{"formula": "D019 V3Sn", "sg": "P63/mmc, No. 194", "xc": "HSE06", "theoretical band-gap energy [eV]": 0.00, "experiment": "V3Sn (Pm-3n): band gap 0 eV (a metal, no gap)"}
{"formula": "PbO", "sg": "Pmn21", "xc": "LDA", "remark": "doubtful", "atomic volume [Å^3/atom]": 17.6, "experiment": "PbO (P4/nmm): volume 19.65 Å³/atom (30 K, diffraction)"}
{"formula": "In1 Mn1 Rh2", "sg": "P4/mmm, No. 123", "case": "(001)-plane biaxial strain: +2%", "xc": "r²SCAN", "lowest zone-centre optic mode frequency (negative when imaginary) [cm^-1]": 133.8}
{"formula": "CaHfN2O8", "sg": "P-3", "case": "on the lattice of SrHfN2O8", "xc": "HSE06+BSE", "EB of the lowest-lying direct exciton [eV]": 1.181, "lowest bright exciton energy [eV]": 4.689, "589 nm refractive index with excitonic contributions included": 1.916}
{"formula": "indium monotelluride-II", "case": "+1.2% [111] uniaxial strain", "xc": "r²SCAN", "lattice constant a [Å]": 6.240, "volumetric mass density [g cm⁻³]": 6.629, "mean nearest-neighbor separation [Å]": 3.120, "min. In–1NN distance [Å]": 3.120, "longest In bond length in the first coordination shell [Å]": 3.120, "mean strain normal to the load axis [%]": -0.404, "experiment": "InTe (NaCl type, Fm-3m): a = 6.154 Å (metastable, retained from high pressure, X-ray powder diffraction); unstrained InTe (I4/mcm): density 6.29 g/cm³ (298 K)"}
{"formula": "C4H6N2Te4", "sg": "P-1, No. 2", "case": "P = 1 GPa", "xc": "PET-MAD-S 1.6+D3(BJ) (machine-learned potential)", "atomic volume [Å^3/atom]": 15.0}
{"formula": "Cs1 F6 Hg1 In1", "sg": "P312, No. 149", "xc": "PET-MAD-S 1.6 (machine-learned potential)", "lowest zone-centre optic mode frequency (negative when imaginary) [cm^-1]": 46.48}
{"formula": "In4AsSb3", "sg": "R3m", "xc": "PET-OMat-S (machine-learned potential)", "atomic volume [Å^3/atom]": 34.8}
{"formula": "Au2 Pb1", "sg": "Fd-3m, No. 227", "xc": "PBEsol", "lowest zone-centre optic mode frequency (negative when imaginary) [cm^-1]": -27.23}
{"formula": "Au3 Bi1", "sg": "Pmmn, No. 59", "xc": "r²SCAN", "electronic density of states near the Fermi level (within about 0.2 eV) [states/eV per atom]": 0.394}
{"formula": "B1 Ge1 Li1 O4", "sg": "I-4, No. 82", "case": "(110)-plane biaxial strain: -0.5%", "xc": "HSE06@PBE", "theoretical direct gap Eg,dir [eV]": 6.932}
{"formula": "cubic tantalum nitride", "case": "P = 5 GPa", "xc": "r²SCAN", "electronic density of states near the Fermi level (within about 0.2 eV) [states/eV per atom]": 0.392, "Fermi velocity averaged over the Fermi surface [10⁵ m/s]": 10.31}
{"formula": "copper germanium telluride", "sg": "Imm2, No. 44", "xc": "LDA", "electronic density of states near the Fermi level (within about 0.2 eV) [states/eV per atom]": 0.179}
{"formula": "SiN2", "sg": "Pa-3", "case": "-2.4% biaxial strain in the (001) plane", "xc": "HSE06", "atomic volume [Å^3/atom]": 6.9}
{"formula": "titanium diselenide", "sg": "R3m, No. 160", "xc": "r²SCAN+D3(BJ)", "electronic density of states near the Fermi level (within about 0.2 eV) [states/eV per atom]": 0.505, "Fermi velocity averaged over the Fermi surface [10⁵ m/s]": 1.378}
{"formula": "rhombohedral LaAlO3", "sg": "R-3c", "case": "+4.5% shear strain between [0001] and [11-20]", "xc": "SCAN", "reciprocal of the direction-averaged inverse hole effective mass [m₀]": 1.448, "median ħω of optical transitions [eV]": 9.738, "strain energy [meV/atom]": 7.212, "τ [GPa]": 5.087}